Simulation summary

We ran PET-OMat-S (machine-learned potential) on neutral V(Zr) in tetragonal ZrTa₂WC₄ (I4̄m2) (32-site supercell, all Δμ = 0 relative to the elemental phases) and found that its formation energy is 4.3 eV.
Measurements on Ag (Fm-3m) find a mean surface energy of 1.14 J/m² (crystal-vapour). When the (101̄1) hcp silver surface (10.9 Å thick film) is calculated with PBEsol, the surface energy per unit area is 1.1 J m-2.
We ran PBEsol on Pd(Ag) in orthorhombic Au₅Ag (Cmmm) (1/6 substitution) and found that its average DOS within approximately ±0.4 eV of the Fermi level is 0.290 states/eV per atom.
We ran LDA on neutral V(N) (site 3 of 3) in trigonal B₆N₃P₂As (P3m1) (48-site supercell, all Δμ = 0 relative to the elemental phases) (remark: doubtful: it includes the strain energy of another functional's geometry) and found that its formation energy is 4.5 eV.
We ran r2SCAN+D3(BJ)-ATM on H substituting for O (2-fold site) in palmierite-type Ba3Nb2O8 (R-3m) (1 in 16) and found that its net spin magnetisation per cell is 1 μB and its largest local magnetic moment (spin contribution) is 0.266 μB.
When neutral V(Te) (next to 1 Ag, 2 Ge and 3 La) in monoclinic LaAgGeTe₃ (P2₁/m) (24-site supercell, all Δμ = 0 relative to the elemental phases) is calculated with PBEsol, the formation energy is 2.3 eV.
When Ga(Co) in trigonal CoAl₁₁ (P3̄m1) (1/4 substitution) is calculated with MACE-MPA-0 (machine-learned potential), the energy of substitution is 1.2 eV.
We ran r2SCAN+SOC on the (100) surface of BaZn2Si2 (I4/mmm) (4.4 Å film) and found that its average DOS within approximately ±0.2 eV of the Fermi level is 0.345 states/eV per atom.
We ran PBEsol on Na(Pb) in B1 lead selenide (1/16 substitution) and found that its energy of substitution is -0.4 eV.
When a two-dimensional (2D) nanosheet of monoclinic HfPt₂S₂Se₄ (C2/m) (2L) is calculated with HISS+SOC, the EA is 4.4 eV.
We ran PBEsol+SOC on the (112̄0) rhombohedral LiDySe₂ surface (R3̄m) (4.0 Å thick film) and found that its valence band maximum below the vacuum level is 5.0 eV.
When tetragonal BaMgIn₃ (I4mm) is calculated with HSE06, the average DOS within approximately ±0.4 eV of the Fermi level is 0.284 states/eV per atom.
When the (0001) rhombohedral MgMn₂F₆ surface (R3̄) (15.2 Å thick film) is calculated with r2SCAN, the net magnetization is 1.1 μ_B/atom.
We ran HISS on neutral V(Sn) in a sheet of SnTiO₃ (30-atom supercell) and found that its theoretical largest energy gap near the Fermi level is 3.780 eV and its theoretical E_gap (HOMO-LUMO) is 3.780 eV.
When neutral Hᵢ in tetragonal Sc₂Pt₉Zn (P4/mmm) (24-site supercell, all Δμ = 0 relative to the elemental phases) is calculated with HSE06 (remark: doubtful: it includes the strain energy of another functional's geometry), the formation energy is 0.3 eV.
We ran M06-SX on neutral Cuᵢ in cubic Ca₆TiO₈ (Fm3̄m) (30-atom supercell) (remark: doubtful: a missing or small moment may come from starting with too little spin, or none) and found that its theoretical largest energy gap near the Fermi level is 3.467 eV, its theoretical E_gap (HOMO-LUMO) is 0.000 eV, its net spin magnetisation per cell is 0.000 μB and its largest local magnetic moment (spin contribution) is 0.000 μB.
We ran HSE12s on tetragonal ordered Hg₀.₇₅Zn₀.₂₅Se (I4̄2m) and found that its theoretical band gap is 0.5 eV.
When Ti(Nb) (next to 4 Ge, 4 Nb, 4 Ni and 1 Si) in tetragonal Nb₂Ni₂GeSi (P4mm) (1/8 substitution) is calculated with PBEsol, the average DOS within approximately ±0.4 eV of the Fermi level is 0.717 states/eV per atom.
When the (001) monoclinic potassium tantalate surface (C2/c) (10.5 Å thick film) is calculated with vdW-DF, the EA is 2.2 eV.
When tetragonal Li₂HfTiRh₂Pb₂ (P4̄m2) is calculated with PBEsol+SOC, the energy relative to the composition-weighted average of LiHfRhPb and LiTiRhPb in their F4̄3m forms is 2.647 meV per atom.
When the (100) surface of Ga3PAs2 (C2) (5.9 Å film) is calculated with MS0 (remark: doubtful: it includes the strain energy of another functional's geometry), the surface energy per unit area is 0.8 J m-2.
When C(N) (next to 6 Nb) in hexagonal Nb₃MoN₄ (P6̄m2) (6.25% C-doped) is calculated with PBEsol, the average DOS within approximately ±0.4 eV of the Fermi level is 0.337 states/eV per atom.
When a neutral Ir vacancy (next to 1 Co and 11 Ir) in Ir8Co (I4/mmm) (27-atom cell) is calculated with PBEsol, the average DOS within approximately ±0.4 eV of the Fermi level is 1.101 states/eV per atom, the spin polarization around the Fermi energy is -1.36 %, the net spin magnetisation per cell is 1.033 μB and the largest local magnetic moment (spin contribution) is 0.936 μB.
In the lab, bulk PbVO3Cl (Pnma) shows a band gap of 2.25 eV (powder, diffuse reflectance). We ran HISS+SOC on the (001) orthorhombic PbVO₃Cl surface (Pnma) (10.7 Å thick film) and found that its theoretical minimum direct band gap is 3.475 eV.